DFT results

[an optimally tuned hybrid (PBE-based)] tetragonal silicon disulfide (space group I-42d, tetragonal): offset of the lowest direct gap above the band gap, calculated with the optimally tuned hybrid = 0.02 eV, SR exact-exchange weight from optimal tuning = 33.4 %, quadratic spread of the Wannier function used to tune the functional = 1.91 Å²
[r2SCAN] rhombohedral ordered Hg0.2Zn0.8Te (space group R3m, rhombohedral): computed Kane energy at the minimum direct band gap = 5.29 eV
[HSE06] rhombohedral Mg3BiSb5 (space group R3m, rhombohedral): computed VBM–CBM gap = 0.00 eV
[r2SCAN+rVV10] cubic ordered Cd0.75Zn0.25Te (space group P-43m, cubic): enthalpy of formation = -0.51 eV/atom
[r2SCAN+rVV10] LaAgSe2 (space group P-421m): ρ_calc = 6.10 g/cm3, decomposition energy ΔEd (compound minus competing phases) = 52 meV per atom, atomisation energy per atom = 4.67 eV/atom
[r2SCAN] hexagonal ZrNb3O6(11-22) surface (space group P6322, hexagonal): E_surf = 1.47 J m-2
[r2SCAN+D4] monoclinic arsenic trioxide (space group P21, monoclinic): volume = 16.1 Å³/atom; vs expt.: As2O3 (P21/c): volume 15.30 Å³/atom (diffraction)
[HSE06] monoclinic Na2ZnSn4Ge (space group Cc, monoclinic), temperature: 300: BTE-predicted c-direction phonon thermal conductivity κph at 300 K in HSE06 = 0.85 W/m-K
[r2SCAN] trigonal Tb2PBr2 (space group P-3m1, trigonal): transparency bandwidth above the lowest plasmon energy = 0.75 eV, width of the energy window where the principal components of Re ε differ in sign = 1.34 eV, CIELAB chroma = 22, lightness in CIE L*a*b* colour space = 48, a* (+ red, − green) = -4, b* component in CIE L*a*b* color space = -21
[vdW-DF3-opt2] tetragonal K4Bi2O (space group I4/mmm, tetragonal): ρ_calc = 4.92 g/cm3, decomposition energy ΔEd (compound minus competing phases) = 112 meV per atom, total DOS at the Fermi energy = 0.13 per eV per atom
[r2SCAN+rVV10] tetragonal Cs4HgCdSn2(113) surface (space group P42/m, tetragonal): E_surf = 0.37 J m-2
[r2SCAN+rVV10] monoclinic (OF2)(SF6) (space group Cc, monoclinic): ρ_calc = 2.56 g/cm3, decomposition energy ΔEd (compound minus competing phases) = 32 meV per atom, atomisation energy per atom = 2.68 eV/atom
[DD-RSH-CAM with spin-orbit coupling] spinel zinc thioaluminate: computed VBM–CBM gap = 3.87 eV; vs expt.: band gap 3.42 eV (spinel)
[rev-vdW-DF2] tetragonal zirconium silicon selenide (space group P4/nmm, tetragonal): volume = 18.5 Å³/atom; vs expt.: volume 18.30 Å³/atom (diffraction)
[r2SCAN] hexagonal Li3Al2Ge3 (space group P63/mcm, hexagonal): volume = 17.1 Å³/atom
[r2SCAN] hexagonal Ba3IrN3 (space group P63/m, hexagonal): volume = 22.8 Å³/atom
[r2SCAN with independent particles and G0W0's gap, at 589 nm] tetragonal aluminum antimonate (space group P-421m, tetragonal): birefringence at 589 nm (if below the direct band gap) = 0.074, refractive index at 589 nm (for photon energies below the direct gap) = 1.85
[r2SCAN+rVV10] Bi2Po3 (space group R-3m): bulk modulus B0 = 35 GPa
[r2SCAN, for the best-conducting or the mean polarisation] CuAl5 (space group Cmcm): lowest plasmon excitation energy (polarization-averaged or polarized along the best-conducting direction) = 16.37 eV
[r2SCAN] tetragonal Nb2B (space group P42/mnm, tetragonal): ρ_calc = 7.11 g/cm3, decomposition energy ΔEd (compound minus competing phases) = 306 meV per atom, atomisation energy per atom = 6.64 eV/atom, total DOS at the Fermi energy = 0.46 per eV per atom
[G0W0 from r2SCAN] AuHg3 (space group Pm-3m): inelastic lifetime τ of 2 eV electrons in the G0W0 approximation = 12.1 fs, inelastic mean free path (IMFP) of 2 eV electrons from G₀W₀ = 17.7 nm, inelastic mean free path (IMFP) of 5 eV electrons from G₀W₀ = 4.2 nm, G0W0 hole lifetime at 2 eV = 8.2 fs, hot-hole inelastic mean free path λh at 2 eV from one-shot GW = 6.7 nm
[r2SCAN] monoclinic lithium beryllium silicate (space group P21/c, monoclinic): volume = 8.9 Å³/atom; vs expt.: Li2BeSiO4 (Pc): volume 8.88 Å³/atom (diffraction)
[HSE06+D3] AgGe2AsP2 (space group Cmc21): computed lowest direct bandgap = 1.41 eV, ρ_calc = 5.15 g/cm3, decomposition energy ΔEd (compound minus competing phases) = 81 meV per atom
[r2SCAN] tetragonal ordered MgSe0.5S0.5 (space group P-4m2, tetragonal): bulk modulus B0 = 55 GPa
[PBEsol+U] CsRb3Ba4Fe2Nb6O24 (space group R3m): static dielectric constant ε0 = 178.8
[r2SCAN+rVV10] NaZn2AlTe4 (space group I-42m): ρ_calc = 4.63 g/cm3, decomposition energy ΔEd (compound minus competing phases) = 57 meV per atom, atomisation energy per atom = 2.88 eV/atom
[r2SCAN+rVV10] orthorhombic NaGa(CN2)2 (space group Pnma, orthorhombic): ρ_calc = 2.83 g/cm3, decomposition energy ΔEd (compound minus competing phases) = 67 meV per atom, atomisation energy per atom = 5.16 eV/atom
[HSE06] orthorhombic lanthanum pentaphosphate: computed lowest direct bandgap = 7.54 eV, computed electronic band gap Eg with SOC included = 7.54 eV
[r2SCAN] CsCl-type CaPd, spin-orbit: if heavy: phonon-limited resistivity at 300 K along the most conductive direction (r2SCAN, with any spin-orbit correction) = 7.29 μΩ cm, ρ_max/ρ_min over directions (r2SCAN, SOC-corrected where applicable) = 1.00, r2SCAN Ziman electron-phonon resistivity at 77 K, SOC-corrected where applicable = 1.54 μΩ cm, d ln ρe-ph/dT at T = 300 K (r2SCAN, SOC-corrected where applicable) = 0.345 % per K, τ_Drude(300 K) = 29.0 fs, r2SCAN plasma frequency = 4.81 eV
[r2SCAN] orthorhombic Y2SnS5(010) surface (space group Imm2, orthorhombic): VBM depth below vacuum = 6.92 eV
[r2SCAN+rVV10] hexagonal RbCuSe (space group P-6m2, hexagonal): bulk modulus B0 = 41 GPa
[r2SCAN+rVV10] tetragonal ordered In0.75Al0.25N (space group I-42m, tetragonal): bulk modulus B0 = 160 GPa